Calculated properties

Crystal & Symmetry & System & lab value & Functional & Result \\
\hline
magnesium aluminium oxide spinel & - & - & volume = 9.42 Å³/atom (diffraction) & the RPA on the volume (on r2SCAN's orbitals) & RPA equilibrium volume 9.51 Å³/atom \\
orthorhombic Sr(OH)$_2$·H$_2$O & #26 & - & - & HSE & computed bandgap energy 6.3 eV \\
Na3BrCl2 & P-3m1 & - & - & r²SCAN & V/N 23 Å³/atom \\
orthorhombic CdAsP & #24 & - & - & AFQMC on cohesion (with the RPA's size correction) & AFQMC atomization energy per atom 2.60 eV/atom; fraction of the cohesive energy due to electron correlation 65 % \\
tetragonal Mg$_2$TeSe & #115 & - & - & r²SCAN & E$_f$ -1.2 eV/atom \\
orthorhombic Ce$_2$Ru$_2$Sn & #65 & - & - & r²SCAN & bulk modulus B 105 GPa \\
tetragonal Rb$_2$CaCl$_4$ (0 0 1) surface & #139 & - & - & r2SCAN+rVV10 & E$_{vac}$ − E$_{VBM}$ 6.8 eV \\
orthorhombic TaNiB$_2$ (2 0 1) surface & #62 & non-spin-polarized & - & r²SCAN & specific surface energy 3.1 J/m2 \\